Calculated properties

## ZnBeTe$_2$ (space group I$\bar{4}$2d, No. 122)
GW (G0W0 from HSE06) results
computed band gap: 3.32 eV

## MgHgTe2 (space group R3m), (01-15) surface
DFT (r2SCAN) results
remark: may be polar
surface energy γ: 0.33 J m-2

## (120)-oriented magnesium tin nitride surface (space group Pna2$_1$, No. 33)
DFT (r2SCAN) results
surface energy γ: 1.75 J m-2

## LiPbCl$_3$ (space group Cmcm, No. 63)
hybrid DFT (HSE06) results
computed band gap: 4.73 eV

## Hf2TiC3 (space group P-3m1)
DFT (r2SCAN) results
total magnetic moment per atom: 0.00 Bohr magnetons per atom

## Sr$_5$P$_2$O$_2$ (space group P4/mmm, No. 123)
r2SCAN+rVV10 results
heat of formation: -2.01 eV/atom

## (110)-oriented Y$_3$Cu$_2$ surface (space group P4/mbm, No. 127)
DFT (r2SCAN) results
surface energy γ: 1.11 J m-2

## Pd$_2$Au$_5$ (space group C2/c, No. 15)
DFT (r2SCAN) results
calculated density: 16.93 g/cm^3
signed distance to the hull of all other phases (positive above): 20 meV/atom
crystal binding energy relative to isolated atoms: 3.70 eV/atom
DOS(E$_F$): 0.27 per eV per atom

## (110)-oriented chalcopyrite MgSnP$_2$ surface
DFT (r2SCAN) results
surface energy γ: 0.80 J m-2

## tricobalt tetraselenide (space group C2/m, No. 12)
r2SCAN+rVV10 results
V/N: 16.6 Å³/atom
measured: volume 16.29 Å³/atom (diffraction)

## HgCd$_3$Te$_4$ (space group P$\bar{4}$3m, No. 215)
G0W0 from r2SCAN results
minimum direct gap from r²SCAN-based G₀W₀: 1.23 eV
energy difference between the lowest direct and fundamental quasiparticle gaps (G₀W₀, r²SCAN starting point): 0.00 eV
measured: Cd0.75Hg0.25Te (alloy, F-43m): optical gap 1.03 eV (film, electrodeposited, annealed at 300 C, optical absorption)

## HfPdAl (space group Amm2), (211) surface
DFT (r2SCAN) results
surface energy γ: 1.98 J m-2